Computed values

crystal; space group; system; method; result; measured
cubic perovskite BaTiO3; -; -; SevenNet-l3i5 (machine-learned potential); atomic volume 13.1 Å³ per atom; volume = 12.87 Å³/atom (diffraction)
Br2 H6 S1 Se1; No. 160; -1% biaxial strain parallel to (0001); HSE06+D3; "a 5.498 Å; c lattice constant 18.96 Å; ρ_calc 2.779 g/cc; ⟨d_NN⟩ 1.607 Å; min. Br–1NN distance 2.226 Å; longest Br–X distance (X = first-shell neighbor) 2.263 Å"; -